{"compound": "DyAl3", "space_group": "Pm-3m", "method": "HSE", "remark": "4f levels left out", "calculated band gap E_g [eV]": 0.00}
{"compound": "L12 Pt3Ag", "method": "r²SCAN+rVV10", "magnetic moment per atom [μB per atom]": 0.00}
{"compound": "La2InTe", "space_group": "P4/mmm, no. 123", "system": "neutral vacant In site (VIn), In-rich", "method": "r²SCAN", "E_f [eV]": 1.57}
{"compound": "Zn2Te3O8", "space_group": "C2/c, no. 15", "system": "pH: 7", "method": "a Pourbaix diagram (r²SCAN, with tabulated energies of ions and oxides)", "Gibbs free energy relative to the stable Pourbaix phases at 1.23 V and pH 7 [eV per atom]": 0.17, "fraction of non-O, non-H atoms dissolved or released as gas at pH 7 and 1.23 V [%]": 47, "volume of O-bearing solid corrosion products normalized to the volume of material consumed (pH 7, 1.23 V)": 0.4}
{"compound": "ordered CdSe0.25S0.75", "space_group": "P-43m, no. 215", "method": "r²SCAN", "B_0 [GPa]": 58}
{"compound": "Ag2CdSiO4", "space_group": "I-4", "method": "r²SCANh", "magnetic moment per atom [μB per atom]": 0.00}
{"compound": "luzonite Cu3AsS4 (110)", "method": "r²SCAN", "surface formation energy [J/m2]": 0.38}
{"compound": "strontium aluminate", "space_group": "P6322, no. 182", "method": "HSE", "calculated minimum direct band gap [eV]": 5.40, "experimental value": "SrAl2O4 (P21): optical gap = 6.5 eV (onset of fundamental absorption in VUV spectra)"}
{"compound": "Ca2Zn15Ga2", "space_group": "R-3m", "method": "r²SCAN", "shear modulus [GPa]": 53, "modulus of elasticity in tension [GPa]": 131}
{"compound": "Ba16Zr7VO32", "space_group": "P4/mmm, no. 123", "method": "r²SCAN0", "cell volume per atom [Å^3/atom]": 16.5}
{"compound": "Sc2Zr3N4", "space_group": "P-3m1, no. 164", "system": "Li at an interstitial site (Li(i))", "method": "r²SCAN", "binding energy of an extra lithium atom to the host lattice [eV]": -2.72, "insertion voltage V_ins (one Li atom added) [V]": -2.72, "ΔV on adding one Li atom [Å^3]": 10.8, "change in the cell's net magnetic moment due to a single lithium interstitial [μB]": -3.7}
{"compound": "BaCa(O2)2", "space_group": "P-1", "system": "(110) surface, slab: large", "method": "the study of adsorption in HSE06 (starting from r²SCAN's structures)", "HSE06 adsorption energy of F [eV]": 0.339}
{"compound": "CsLaZnTe3", "space_group": "Cmcm, no. 63", "method": "an optimally tuned hybrid (PBE-based)", "tuned SR EXX fraction [%]": 37.4, "Wannier spread Ω of the orbital used for tuning [Å²]": 3.41}
{"compound": "Cu2CdGeSeS3", "space_group": "Cm, no. 8", "system": "Be at an interstitial site (Be(i))", "method": "the study of a defect (r²SCAN, against HSE06's band edges)", "ΔE_f of the defect at midgap under optimal growth conditions for its formation [eV]": 2.83, "interstitial formation energy at mid-gap (elemental reference) [eV]": 1.00}
{"compound": "FeVTe3", "space_group": "P21/m, no. 11", "method": "r²SCAN+rVV10", "cell volume per atom [Å^3/atom]": 25.9}
{"compound": "Fe3Al2Si3", "space_group": "P-1, no. 2", "system": "K at an interstitial site (K(i))", "method": "r²SCAN", "remark": "with one Al atom pushed out of its site", "insertion voltage V_ins (one K atom added) [V]": -7.55, "ΔV on adding one K atom [Å^3]": 32.9}